Simulation summary

When CoNiCu4 (space group Cm) is calculated with LDA (remark: doubtful: it includes the strain energy of another functional's geometry), the formation enthalpy is 0.1 eV per atom.
When a neutral vacancy on the Ti sublattice (V_Ti) in cubic rubidium hexafluorotitanate (supercell size: 36 atoms) is calculated with r²SCAN, the computed widest DOS gap near the Fermi level EF is 2.216 eV and the computed energy gap between occupied and unoccupied states is 0.780 eV.
We ran r²SCAN on the (110) surface of Nb5Ru (space group P4/mmm) (4.5 Å film) and found that its WF is 4.3 eV.
When La₂WN₄ (space group #70) is calculated with r²SCAN+SOC (remark: doubtful: it includes the strain energy of another functional's geometry), the formation enthalpy is -1.4 eV per atom.
When Cu at the Ni position (Cu_Ni) (next to 4 Fe, 4 Mn and 4 Ni) in Mn₂Fe₃Ni₃ (space group #99) (1/12 substitution) is calculated with GGA-PBEsol (remark: doubtful), the lattice parameter a is 3.492 Å, the unit-cell parameter c is 6.991 Å, the mean distance between the dopant and its 12 nearest neighbours is 2.494 Å and the volume change per atom is 0.516 %.
We ran r²SCAN on the (101̄1) surface of hexagonal yttrium(III) oxide (space group #164) (16.6-Å-thick slab) and found that its surface energy per unit area is 2.1 J/m^2. As measured, Y2O3 (cubic, Ia-3) has a mean surface energy of 1.66 J/m² (surface enthalpy).
We ran r²SCAN+D3(BJ) on Cs2SnBrI3 (space group Immm) and found that its average volume per atom is 49 Å3/atom.
When Rb₂NaAs (space group #194) is calculated with r²SCAN, the average volume per atom is 36 Å3/atom.
When the (001) surface of PuB12 (space group Fm-3m) (11.1 Å film) is calculated with PBEsol+SOC, the net magnetic moment μ is 0.3 μB per atom.
When a (100)-oriented slab of TaGa₂Al (~11 Å slab cut parallel to {110} of the tetragonal parent structure, with In occupying the outermost Al sites) is calculated with HISS, the WF is 4.4 eV.
When Li₂TiN₂ (space group #164) is calculated with PET-OMat-S (machine-learned potential), the average volume per atom is 9 Å3/atom.
We ran GGA-PBEsol on the (110) surface of Ce₂Ru₂Al (space group #64) (10.1-Å-thick slab) (remark: doubtful: the cells may differ in a second way, such as a distortion that only some of them made, so their differences needn't come from the stated change) and found that its surface energy per unit area is 1.4 J/m^2.
We ran SG4 on ZrPtGa (space group #190) and found that its density of states within about 0.4 eV of the Fermi energy is 0.405 states/eV per atom.
When SrTaF7 (space group P21/m) is calculated with HSE06, the lattice parameter a is 4.936 Å, the lattice parameter b is 7.270 Å, the unit-cell parameter c is 6.774 Å, the density ρ is 5.503 g/cm^3, the average distance from each atom to its closest neighbor is 2.011 Å and the cell angle beta (conventional cell) is 94.45 °. Experiment gives it a = 4.875, b = 7.196, c = 6.722 Å (cell quoted from ICSD 417254, on the paper's own axes).
We ran r²SCAN+D3(BJ)-ATM on BaMgGe (space group #198) and found that its formation enthalpy is -0.6 eV per atom.
When Pt at the Pd position (Pt_Pd) (site 6 of 7) in Pd₁₃B₂ (space group #2) (1/26 substitution) is calculated with r²SCAN-L, the density of states within about 0.4 eV of the Fermi energy is 1.014 states/eV per atom.
When the (100) surface of rutile magnesium fluoride (13.9-Å-thick slab) is calculated with HSE12, the computed band gap is 9.4 eV. When bulk MgF2 (P42/mnm) is measured, the band gap is 12.4 eV (reflectance).
When a 2D slab of CoSe (cobalt(II) selenide) is calculated with r²SCAN, the WF is 4.5 eV.
We ran HSE06 on the (112̄0) surface of PtNiO₂ (space group #166) (7.1-Å-thick slab) (remark: not the ground state) and found that its WF is 4.9 eV.
When Rh₂NiSe₆ (space group #2) is calculated with HLE17, the density of states within about 0.4 eV of the Fermi energy is 0.433 states/eV per atom.
When MgPb₂S₃ (space group #164) is calculated with PET-MAD-S 1.6 (machine-learned potential), the average volume per atom is 24 Å3/atom.
We ran PET-OMat-S (machine-learned potential) on Ti₄MnAu₃ (space group #123) and found that its bulk modulus B0 is 141 GPa.
When the (100) surface of YRuO₃ (space group #62) (11.6-Å-thick slab) is calculated with HSE06, the electron affinity (EA) is 3.6 eV.
We ran v2-sregTM on Co at the Ta position (Co_Ta) in Ta₂GaC MAX phase (1/16 substitution) and found that its density of states within about 0.4 eV of the Fermi energy is 0.393 states/eV per atom.
We ran HSE12s+SOC on HfPt₃Se₈ (space group #12) and found that its computed smallest direct gap is 0.996 eV.
When N at the S position (N_S) in ZrS (zirconium monosulfide) (space group #129) (1/16 substitution) is calculated with r²SCAN+D3(BJ), the substitution energy E_sub is 0.6 eV.
We ran HISS on the (10-10) surface of Tl2MnGeCl6 (space group R-3) (8.3 Å film) (remark: not the ground state; doubtful: it includes the strain energy of another functional's geometry) and found that its surface energy per unit area is 0.1 J/m^2.
We ran r²SCAN on the (111) surface of Y₆Al₂O (space group #225) (16.4-Å-thick slab) and found that its density of states within about 0.2 eV of the Fermi energy is 1.046 states/eV per atom.
We ran MS0 on a neutral vacancy on the vanadium sublattice (v_V) in V₃Ag₂SbS₆ (space group #189) (supercell size: 36 atoms) and found that its density of states within about 0.4 eV of the Fermi energy is 0.459 states/eV per atom.
When P at the O position (P_O) (5-fold site) in palmierite-type strontium orthovanadate (1/32 substitution) is calculated with HSE06, the computed widest DOS gap near the Fermi level EF is 1.770 eV, the computed energy gap between occupied and unoccupied states is 1.770 eV, the net spin magnetisation per cell is 1 μB and the maximum spin magnetic moment on a single atom is 0.421 μB. In the lab, undoped Sr3V2O8 (R-3m) shows an optical gap of 3.75 eV (powder, diffuse reflectance edge).
We ran SCAN+rVV10 on the (110) surface of LaYAuZn (space group #99) (5.1-Å-thick slab) (remark: doubtful: it includes the strain energy of another functional's geometry) and found that its surface energy per unit area is 1.1 J/m^2.
When a neutral vacancy on the Mo sublattice (V_Mo) in WMoGe₄ (space group #65) (36-atom supercell, referenced to the pure elements) is calculated with PET-OMat-S (machine-learned potential), the formation energy is 2.2 eV.